Computed values

| Formula | Symmetry | Case | measured | Theory | Remark | Result |
|---|---|---|---|---|---|---|
| ordered RuGe$_{0.5}$Si$_{0.5}$(001) | P2$_{1}$, #4 | t$_{film}$ = 9.6 Å | - | PBE | - | work function 4.5 eV |
| CrTaO$_{4}$(100) | Cmmm, #65 | t$_{film}$ = 9.8 Å | - | PBE | - | surface energy 1.6 J/m2 |
| Al$_{3}$In$_{3}$WO$_{12}$ | R3, #146 | - | - | MACE-MPA-0 (machine-learned potential) | - | shear modulus (Hill average) 27.77 GPa; Young's modulus (Hill average) 78.60 GPa; highest zone-centre vibration of the computed cell 846.0 cm⁻¹; energy of mixing from In6WO12 and Al6WO12 in the R-3 structure 61.71 meV/atom; Poisson's ratio (Hill average) 0.415; longitudinal speed of sound in a polycrystal 5.557 km/s |
| HfWC(11-20) | P3m1, #156 | t$_{film}$ = 6.2 Å | - | PBEsol | - | mean distance to the nearest neighbour 2.089 Å; distance between the film's outermost nuclei 4.722 Å; shortest distance between two atoms 1.986 Å |
| ordered Sc$_{0.75}$Al$_{0.25}$N(010) | C2/m, #12 | t$_{film}$ = 6.2 Å | - | r2SCAN | - | ionization potential 3.6 eV |
| CoNiTe$_{4}$ | P-3m1, #164 | - | - | PBE | - | lowest optical phonon at the zone centre (negative if imaginary) 19.32 cm⁻¹ |
| In3Al2P5 | Imm2 | - | - | SevenNet-0 (machine-learned potential) | - | shear modulus (Hill average) 30.13 GPa; Young's modulus (Hill average) 78.38 GPa; highest zone-centre vibration of the computed cell 393.4 cm⁻¹; Poisson's ratio (Hill average) 0.301; Vickers hardness (empirical estimate) 4.550 GPa; longitudinal speed of sound in a polycrystal 5.246 km/s |
| monoclinic ZrO2 | P21/c | - | formation enthalpy -1100.6 kJ/mol, or -3.8023 eV/atom (baddeleyite) | PBEsol | doubtful: it includes the strain energy of another functional's geometry | formation energy -3.5 eV/atom |
| ordered Sn$_{0.125}$Si$_{0.375}$Ge$_{0.5}$ | C2, #5 | Ga atom occupying a Si lattice site (GaSi) (site 3 of 3), sublattice concentration 1/12 | - | PBEsol | - | computed gap between filled and empty levels 0.000 eV |
| ordered Zr$_{0.5}$Ti$_{0.5}$Si$_{2}$(110) | F222, #22 | t$_{film}$ = 8.5 Å | - | PBEsol | - | density of states within about 0.2 eV of the Fermi level 0.611 states/eV per atom |
| zinc-blende Si$_{0.5}$Ge$_{0.5}$(110) | F-43m, #216 | 9.8 Å thick hydrogen-passivated film | - | rSCAN | - | electron affinity 3.4 eV |
| InGaSSe | R3m | sheet, 1 layer | - | HSE06 | - | electron affinity 4.1 eV |
| Ti$_{4}$CS(100) | I-4m2, #119 | t$_{film}$ = 6.7 Å | - | PBE | - | work function 3.5 eV |
| ε-Fe$_{3}$N | - | S atom occupying a N lattice site (SN), sublattice concentration 1/6 | - | PBEsol | - | lattice constant a 4.648 Å; lattice constant c 4.311 Å; mean distance from the doped site to its 6 nearest neighbours 2.103 Å; change in volume per atom 4.261 % |
| AlIn$_{5}$Ga$_{2}$N$_{6}$As$_{2}$ | Imm2, #44 | - | - | PBEsol | - | volume 16 Å³/atom |
| LiIn$_{2}$ | P-3m1, #164 | Ga atom occupying a Li lattice site (GaLi), Ga doping level: 25% | - | PBE | doubtful: the k-mesh, or the interpolation on it, may be too coarse | density of states within about 0.4 eV of the Fermi level 0.434 states/eV per atom |
| Li2TaNbO6 | R3 | - | - | HSE06@PBE | - | computed band gap 5.4 eV |
| ordered Mg$_{0.5}$Zn$_{0.5}$O | P3m1, #156 | N atom occupying an O lattice site (NO) (site 7 of 8), N doping level: 12.5% | - | LDA | - | lattice constant a 3.212 Å; lattice constant c 20.58 Å; mean distance from the doped site to its 4 nearest neighbours 1.980 Å; change in volume per atom 0.224 % |
| ordered W$_{0.5}$Mo$_{0.5}$S$_{2}$ | P-6m2, #187 | Cl atom occupying a S lattice site (ClS) (next to 3 W), sublattice concentration 1/16 | - | HSE06 | doubtful: the k-mesh, or the interpolation on it, may be too coarse | net spin moment of the cell 1 μB; largest spin moment on one atom 0.221 μB |
| In$_{4}$AlP$_{3}$Sb$_{2}$ | R3m, #160 | - | - | r2SCAN+D4 | doubtful: it includes the strain energy of another functional's geometry | formation energy -0.3 eV/atom |
| GaAl$_{6}$ | R-3m, #166 | Fe atom occupying an Al lattice site (FeAl) (site 2 of 3), sublattice concentration 1/24 | - | PET-OMat-S (machine-learned potential) | - | substitution energy -0.2 eV |
| TiIrSi$_{2}$ | P2$_{1}$/m, #11 | - | - | PET-OMAD-S (machine-learned potential) | - | volume 14 Å³/atom |
| brucite (MgH$_{2}$O$_{2}$) | - | - | - | HSE06@PBE | - | computed smallest direct gap 6.307 eV |
| Ga$_{3}$P$_{2}$As | P3m1, #156 | neutral Ga vacancy defect (VGa) (next to 1 As and 3 P), 24-atom cell, chemical potentials of the pure elements | - | SevenNet-l3i5 (machine-learned potential) | - | formation energy 2.8 eV |
| ordered Hf$_{0.5}$Zr$_{0.5}$O$_{2}$ | Cmmm, #65 | - | - | rev-vdW-DF2 | - | volume 13 Å³/atom |
| Fe$_{3}$Ni$_{2}$(001) | C2/m, #12 | t$_{film}$ = 11.0 Å | - | MACE-MPA-0 (machine-learned potential) | - | surface energy 2.4 J/m2 |
| TaNb2MoAl12 | Pmmm | - | - | PBEsol | - | density of states within about 0.4 eV of the Fermi level 0.262 states/eV per atom |
| A15 Nb$_{3}$Al | - | - | formation enthalpy -77 kJ/mol (powder, 298 K, Knudsen effusion vapour pressure) | PET-MAD-S 1.6 (machine-learned potential) | - | formation energy -0.2 eV/atom |
| RbLaCl$_{4}$ | R-3m, #166 | - | - | PBE+D3(BJ) | - | lowest optical phonon at the zone centre (negative if imaginary) 47.25 cm⁻¹ |
| TiCoSi | P31m, #157 | neutral Ti vacancy defect (VTi), 27-atom cell, chemical potentials of the pure elements | - | SevenNet-l3i5 (machine-learned potential) | - | formation energy 2.9 eV |
| PbBi2ZrO6 | R3 | neutral Pb-on-Bi antisite (site 2 of 2), 30-atom cell | - | LDA | doubtful: the moment doesn't fit the electron count, so bands are partly filled on this k-mesh | computed widest gap near the Fermi level 1.619 eV; computed gap between filled and empty levels 0.000 eV |
| CoAl(10-10) | R-3m, #166 | t$_{film}$ = 5.4 Å | - | revPBE | doubtful: it includes the strain energy of another functional's geometry | surface energy 1.8 J/m2 |